compound, space group, case, method, result, measured
WNiO4, P2/c, ↑↑↓↓, PBEsol+U, largest spin moment on one atom 1.798 μB; energy relative to the parallel start -2.789 meV per Ni atom, "WNiO4 (P2/c): ordered moment = 2.25 μB (for Ni, by neutron diffraction, on a single crystal)"
Y3NbO7, Pnma, -, r2SCAN meta-GGA, density 5.380 g/cm³; mean distance to the nearest neighbour 2.089 Å; lattice constant a 7.391 Å; lattice constant b 10.53 Å; lattice constant c 7.481 Å; mean distance from the Y site to its first shell of neighbours 2.343 Å, -